According to DFT (PBE), PbCdSnTe3 in Cm (+3% uniaxial strain along [100]) has a volume of 33.9 Å³/atom.
According to DFT-LDA, monoclinic GeSi2 in Cm, No. 8 has a theoretical band gap of 0.48 eV.
According to PBE+D3(BJ), trigonal Ga5Al3Se8 in P3m1, No. 156 (biaxially strained by +3% in the (0001) plane) has a hole mass (harmonic mean over directions) of 0.205 m_e, an energy relative to the unstrained cell of 13.80 meV/atom and a mean in-plane stress, positive in tension of 2.998 GPa.
According to HSE06 hybrid DFT, an atomically thin sheet of WMoS4 has an ionization energy of 6.19 eV.
At the r2SCAN meta-GGA level, monoclinic Li2Mn2BiO6 in C2/m, No. 12 shows a largest spin moment on one atom of 3.670 μB.
According to SCAN, monoclinic Sb3AlPAs3 in Pm, No. 6 (remark: doubtful: it includes the strain energy of another functional's geometry) has a formation energy of 0.01 eV/atom.
At the PET-OMat-S (machine-learned potential) level, monoclinic Fe3Co3PtNi5 in Pm, No. 6 shows a volume of 11.5 Å³/atom.
At the DFT (PBEsol) level, PtCu2Al in C2/m (+1% uniaxial strain along [100]) shows a theoretical band gap of 0.00 eV.
At the DFT (PBE) level, tetragonal Ba2ZrSnO6 in P4/mmm, No. 123 (ordering with P4/mmm symmetry, 67% of pairs unlike) shows a volume of 14.8 Å³/atom.
At the PET-OMat-S+D3(BJ) (machine-learned potential) level, orthorhombic SiSnO4 in Cmmm, No. 65 shows a volume of 10.1 Å³/atom.
At the DFT (PBEsol) level, hexagonal In2MnFeO6 in P-6m2, No. 187 shows a lattice constant a of 3.350 Å, a lattice constant c of 12.03 Å, a density of 6.201 g/cm³, a mean distance to the nearest neighbour of 1.992 Å, a shortest distance from Mn to its first shell of neighbours of 1.897 Å and a longest distance from Mn to its first shell of neighbours of 1.934 Å.
At the PET-OMat-S (machine-learned potential) level, orthorhombic PdCuAuSn in Pmm2, No. 25 shows a lowest optical phonon at the zone centre (negative if imaginary) of 52.57 cm⁻¹.
At the DFT (PBEsol) level, tetragonal AgCoAl in I4mm, No. 107 (+4.5% biaxial strain parallel to (001), zero out-of-plane strain) shows a density of states within about 0.2 eV of the Fermi level of 0.532 states/eV per atom, an energy relative to the unstrained cell of 49.31 meV/atom and a mean in-plane stress, positive in tension of 11.64 GPa.
According to GFN1-xTB (tight binding), rhombohedral AgCuCl2 in R-3m, No. 166 has a lowest optical phonon at the zone centre (negative if imaginary) of 65.76 cm⁻¹.
At the DFT (PBE) level, VCrRh2B2 in P-62m shows a volume of 10.7 Å³/atom.
At the DFT-LDA level, cubic Mo2Co in Fm-3m, No. 225 (3 GPa) shows a volume of 14.7 Å³/atom.
According to DFT (PBEsol), alpha-quartz SiO2 in P3221, No. 154 (+3.6% biaxial strain parallel to (0001), zero out-of-plane strain) has a mean distance to the nearest neighbour of 1.622 Å, a shortest distance from O to its first shell of neighbours of 1.622 Å and a longest distance from O to its first shell of neighbours of 1.624 Å.
At the r2SCAN meta-GGA level, double perovskite Cs2NaBiI6 (biaxially strained by -0.75% in the (111) plane) shows a theoretical band gap of 2.55 eV.
At the PET-OMAD-S (machine-learned potential) level, E-phase TiNiSi (biaxially strained by +1% in the (001) plane) shows an energy relative to the unstrained cell of 2.466 meV/atom and a mean in-plane stress, positive in tension of 3.049 GPa.
As measured, GeO2 (P42/mnm) has a shear modulus of 150.8 GPa (rutile structure, 298 K, isotropic average), a Young's modulus of 378 GPa (tetragonal), a C11 of 337.2 GPa (rutile structure, 298 K), a C12 of 188.2 GPa (single crystal, ultrasonics), a C13 of 187.4 GPa (single crystal, ultrasonics) and a C33 of 599.4 GPa (single crystal, ultrasonics). At the rigid-ion Morse (force field) level, rutile GeO2 in P42/mnm shows a shear modulus (Hill average) of 164.2 GPa, a Young's modulus (Hill average) of 412.5 GPa, an elastic constant C11 of 435.2 GPa, an elastic constant C12 of 184.1 GPa, an elastic constant C13 of 184.4 GPa and an elastic constant C33 of 576.9 GPa.
According to PET-OMat-S+D3(BJ) (machine-learned potential), pyrochlore Y2Zr2O7 (biaxially strained by -1.6% in the (001) plane) has an energy relative to the unstrained cell of 7.188 meV/atom and a mean in-plane stress, positive in tension of -5.647 GPa.
Experimentally, ZnTe (F-43m) has a highest zone-centre phonon of 176.8 cm⁻¹ (inelastic neutron scattering at room temperature). According to DFT (PBE), zinc-blende ZnTe (remark: without LO-TO splitting) has a highest zone-center phonon frequency of 168 cm-1.
According to rev-vdW-DF2, rhombohedral ScCuH2F2 in R3m, No. 160 has a density of 3.347 g/cm³, a mean distance to the nearest neighbour of 1.920 Å, a lattice constant a of 3.262 Å, a lattice constant c of 23.99 Å and a mean distance from the Cu site to its 3 nearest neighbours of 1.887 Å.
According to DFT (PBEsol), orthorhombic In3AsSb2 in Imm2, No. 44 (biaxially strained by +1.5% in the (001) plane) has a longest distance from In to its first shell of neighbours of 2.839 Å and a strain normal to the (001) plane of -1.744 %.